DFT results

K₂GeH₆ (P3̄m1) by DFT-r2SCAN (remark: without LO-TO splitting) → highest phonon wavenumber at q = 0 (without LO–TO splitting) 1710 1/cm
HfNi₄Au (F4̄3m) by DFT-r2SCAN (remark: without LO-TO splitting) → highest phonon wavenumber at q = 0 (without LO–TO splitting) 376 1/cm
Mg₂STe (P3m1), +1.5% biaxial strain in the (0001) plane by DFT-PBEsol (remark: without LO-TO splitting) → highest phonon wavenumber at q = 0 (without LO–TO splitting) 339 1/cm
Ga₅N₄P (R3m) by DFT-r2SCAN (remark: without LO-TO splitting) → highest phonon wavenumber at q = 0 (without LO–TO splitting) 676 1/cm
Y₂SiAlC (P4/mmm) by DFT-HSE06 (remark: without LO-TO splitting) → highest phonon wavenumber at q = 0 (without LO–TO splitting) 801 1/cm
AlGa₃N₃As (Cm), on the lattice of AlGa3N3P by DFT-PBEsol (remark: without LO-TO splitting) → highest phonon wavenumber at q = 0 (without LO–TO splitting) 624 1/cm
zincite (ZnO), -3% biaxial strain in the (10-10) plane by PET-OMAD-S (machine-learned potential) (remark: without LO-TO splitting) → highest phonon wavenumber at q = 0 (without LO–TO splitting) 531 1/cm [measured: unstrained ZnO (P63mc): highest zone-centre phonon 551.7 cm⁻¹ (single crystal, 10 K, inelastic neutron scattering)]
InAlTe3 (P21/m), +1.2% shear strain between [010] and [001] by HSE06+D3 (remark: without LO-TO splitting) → highest phonon wavenumber at q = 0 (without LO–TO splitting) 401 1/cm
MgTl₂SeSTe₂ (P1) by DFT-PBEsol (remark: without LO-TO splitting) → highest phonon wavenumber at q = 0 (without LO–TO splitting) 315 1/cm
MgYAu₂Cd₂ (P3̄m1) by HSE12s (remark: without LO-TO splitting) → highest phonon wavenumber at q = 0 (without LO–TO splitting) 226 1/cm
Cs₂MoOF₅ (I4mm), -1.2% biaxial strain in the (001) plane by PET-OMat-S+D3(BJ) (machine-learned potential) (remark: without LO-TO splitting) → highest phonon wavenumber at q = 0 (without LO–TO splitting) 847 1/cm
Ge₆SSeTe₄ (P3m1), -1% biaxial strain in the (0001) plane by r2SCAN+rVV10 (remark: without LO-TO splitting) → highest phonon wavenumber at q = 0 (without LO–TO splitting) 237 1/cm